DFT results

La2MgHfO6 (space group P21/c) by an estimate of Ce³⁺'s light (r²SCAN+U ΔSCF and a learned potential's force constants) → estimated Stokes shift of Ce³⁺ 0.64 eV, estimated width of each of Ce³⁺'s two emission bands at 300 K 314 meV
6H-Ba3SrTa2O9 by an estimate of Ce³⁺'s light (r²SCAN+U ΔSCF and a learned potential's force constants) → estimated Stokes shift of Ce³⁺ 0.46 eV, estimated width of each of Ce³⁺'s two emission bands at 300 K 292 meV
Sr2AgO2Cl (space group R-3m) by an estimate of Ce³⁺'s light (PBEsol ΔSCF and a learned potential's force constants) → estimated Stokes shift of Ce³⁺ 0.78 eV, estimated width of each of Ce³⁺'s two emission bands at 300 K 363 meV